First-principles data

crystal, symmetry, case, functional, remark, result, expt.
Mn5Ge3C, No. 193, -, DFT-r2SCAN, -, enthalpy of formation -0.1 eV atom⁻¹, -
YFeC, No. 62, "double counting: fixed, bands: pbesol, kelvin: 600", "PBEsol+DMFT at 600 K with a fixed double counting, paramagnetic", -, DMFT gap in the paramagnetic phase 0.0 eV; effective mass enhancement from dynamical mean-field theory 1.92; DMFT electronic specific heat coefficient per formula unit 15.9 mJ/(mol K²); largest dynamically screened local magnetic moment along a single axis in the paramagnetic phase (DMFT) 0.70 μ_B; largest equal-time local moment along one axis in DMFT 1.82 μ_B, -
Zr2Ge3, No. 74, -, DFT-r2SCAN, -, volume per atom 18 Å³ per atom, -
Sr10Ni5O19(001), No. 71, -, DFT-r2SCAN, -, vacuum work function 3.5 eV, -
LiAl(SeO4)2, No. 5, -, "r2SCAN, harmonic", -, "lowest zone-center optical phonon frequency from r2SCAN (imaginary modes shown as negative) 68 cm-1; ω_max(Γ) (r2SCAN, no LO-TO splitting) 980 cm-1; lowest r2SCAN vibrational frequency among modes that double the unit cell (negative for an imaginary mode) 31 cm-1; phonon ω_min (r2SCAN, negative if imaginary, else 0) 0 cm-1; maximum phonon energy ħω_max (r²SCAN) 1010 cm-1; r²SCAN mean phonon frequency 438 cm-1", -
LaCo2As3, No. 38, -, r2SCAN+rVV10, -, crystallographic density Dx 7.52 g/cm³; energy relative to competing phases 126 meV per atom; cohesion energy 4.54 eV atom⁻¹; electronic DOS g(EF) 0.39 per eV per atom, -
Mo4O11, Pc, -, r2SCAN+U, -, volume per atom 15 Å³ per atom, Mo4O11 (Pna21): volume 15.03 Å³/atom (diffraction)
Zn3TeSe2, I-4m2, (100) surface, r2SCAN+rVV10, -, E_surf 0.5 J m-2, -
Mg3Rh2H12, No. 160, -, DFT-r2SCAN, -, volume per atom 8 Å³ per atom, -
Sr3La2As4, No. 62, treated as non-magnetic, DFT-r2SCAN, -, crystallographic density Dx 5.22 g/cm³; cohesion energy 4.27 eV atom⁻¹, -
CaFeC2, No. 9, -, DFT-r2SCAN, -, volume per atom 13 Å³ per atom, -
Li3MnO4, P-43m, -, r2SCAN+U, -, net magnetic moment μ 0.0 μB/atom, -
Sc5Zr2S8, No. 139, reaction: anode_Li, "the RPA on a reaction (on r2SCAN's orbitals, with some energies from r2SCAN+rVV10)", from its rivals, "V_avg (RPA, vs. Li, lower cutoff 0.05 V) 0.39 V", -
CaPtGa2O5, Cmcm, -, DFT-r2SCAN, -, enthalpy of formation -2.0 eV atom⁻¹, -
La3O4F, No. 166, -, DFT-r2SCAN, -, enthalpy of formation -3.8 eV atom⁻¹, -
K3Na(SeS)(CO3), No. 143, -, HSEsol, -, enthalpy of formation -1.5 eV atom⁻¹, -
CaZn2Cl6, No. 162, -, DFT-r2SCAN, -, net magnetic moment μ 0.0 μB/atom, -
GeMo2N4, No. 119, -, DFT-r2SCAN, -, enthalpy of formation -0.3 eV atom⁻¹, -
BiNi2TiO6, Pnma, -, r2SCAN+U+rVV10, -, calculated min. direct gap 0.32 eV, -
InRuO4, No. 14, -, DFT-r2SCAN, -, crystallographic density Dx 6.74 g/cm³; energy relative to competing phases -10 meV per atom; cohesion energy 4.73 eV atom⁻¹, -
Ag2CuSO3F4, No. 1, start: HSE06, spin-polarised G0W0@HSE06 (with r2SCAN+U's spin-orbit coupling added), -, SOC-corrected G₀W₀ bandgap (HSE06 starting point) 5.42 eV; conduction-band-edge exchange splitting ΔEex (G₀W₀/HSE06 + SOC) 0.00 eV; separation between the CBM and the lowest empty d state in spin-orbit-corrected one-shot GW starting from HSE06 0.48 eV, -
Cu2MnTiO6, No. 11, -, r2SCAN+U, -, net magnetic moment μ 0.0 μB/atom, -
Zr4IrSi4, No. 12, compare: mixture, LDA against the same mixture relaxed again, -, LDA decomposition energy (compound minus competing-phase mixture) 8 meV per atom, -
SrMo2O7, No. 40, -, DFT-r2SCAN, -, enthalpy of formation -2.4 eV atom⁻¹, -
Hf2Zr2Mo3Mn5, No. 166, -, DFT-r2SCAN, -, largest local moment 3.36 μ_B; spontaneous magnetization 0.00 T; abs((N_↑ − N_↓)/(N_↑ + N_↓)) at EF 0.00 %, -
CuNiO3, No. 161, -, DFT-r2SCAN, -, crystallographic density Dx 6.18 g/cm³; energy relative to competing phases 42 meV per atom; cohesion energy 4.23 eV atom⁻¹, -
W4Sb2Se8S3, No. 146, -, DFT-HSE06, -, calculated electronic band gap 1.7 eV, -
Fe2Nb4O13, No. 12, -, DFT-HSE06, -, volume per atom 13 Å³ per atom, -
Ga2SbAs3, R3m, -, r2SCAN+rVV10, -, volume per atom 24 Å³ per atom, -
Fe3Co2, No. 139, -, DFT-r2SCAN, -, bulk modulus B 196 GPa, -
Mo2CoAs3, No. 167, -, r2SCAN+rVV10, -, largest local moment 1.44 μ_B; spontaneous magnetization 0.00 T; abs((N_↑ − N_↓)/(N_↑ + N_↓)) at EF 0.00 %; energy advantage of parallel spin alignment over the best alternative arrangement -87 meV per magnetic atom, -
Al2N, No. 31, -, DFT-r2SCAN, -, enthalpy of formation -1.0 eV atom⁻¹, -